- Zn₅HgTe₆ [R3, no. 146]: DFT-r2SCAN lattice constant a 7.558 Å, lattice constant c 21.56 Å
- elpasolite BiNaCs₂F₆ [Fm-3m, no. 225]: DFT-r2SCAN lattice constant a 9.144 Å [expt.: a = 9.19 Å (diffraction)]
- bridgmanite (MgSiO₃), substitutional Ga on the Mg site (Ga_Mg), 1 in 8: DFT-r2SCAN lattice constant a 4.950 Å, lattice constant b 6.930 Å, lattice constant c 4.801 Å, mean distance from the doped site to its 8 nearest neighbours 2.317 Å, change in volume per atom 1.343 %
- Co₃Si₇ [Im-3m, no. 229], substitutional In on the Si site (In_Si) (4-fold site), 1 in 28: DFT-r2SCAN lattice constant a 7.957 Å, mean distance from the doped site to its 4 nearest neighbours 2.495 Å, change in volume per atom 1.821 %
- Co₃Se₄O₁₀Cl₂ [C2/m, no. 12], substitutional Ga on the Co site (Ga_Co) (site 1 of 2), 1 in 6: DFT-r2SCAN lattice constant a 7.205 Å, lattice constant b 13.85 Å, lattice constant c 5.842 Å, mean distance from the doped site to its 4 nearest neighbours 2.011 Å, change in volume per atom -1.349 %
- rhombohedral NiLaO₃, substitutional H on the O site (H_O), 1 in 24: DFT-r2SCAN lattice constant a 5.457 Å, lattice constant c 13.10 Å, mean distance from the doped site to its 2 nearest neighbours 1.806 Å, change in volume per atom -0.151 %
- Cu₃Pd₇ [C2/m, no. 12]: DFT-r2SCAN lattice constant a 13.86 Å, lattice constant b 3.814 Å, lattice constant c 5.397 Å
- Ni₃PdCaB [P6/mmm, no. 191], substitutional Al on the B site (Al_B), 1 in 6: DFT-r2SCAN lattice constant a 5.074 Å, lattice constant c 7.207 Å, mean distance from the doped site to its 6 nearest neighbours 2.238 Å, change in volume per atom 2.555 %
- L21 AlCo₂Nb, substitutional Ni on the Co site (Ni_Co), 1 in 16: DFT-PBEsol lattice constant a 5.896 Å, mean distance from the doped site to its 8 nearest neighbours 2.554 Å, change in volume per atom 0.059 %
- Ga₃In₅Se₄S₄ [P3m1, no. 156]: rVV10 lattice constant a 3.925 Å, lattice constant c 32.39 Å
- LaCr2P2 [I4/mmm], Co substituting for Cr, 1 in 10: DFT-PBEsol lattice constant a 3.772 Å, lattice constant c 11.44 Å, mean distance from the doped site to its 4 nearest neighbours 2.227 Å, change in volume per atom -0.473 %
- BiInSc₄O [P2₁/m, no. 11], substitutional Sb on the Sc site (Sb_Sc) (site 1 of 3), 1 in 16: DFT-r2SCAN lattice constant a 6.216 Å, lattice constant b 6.144 Å, lattice constant c 8.251 Å, mean distance from the doped site to its nearest neighbour 2.856 Å, change in volume per atom 1.348 %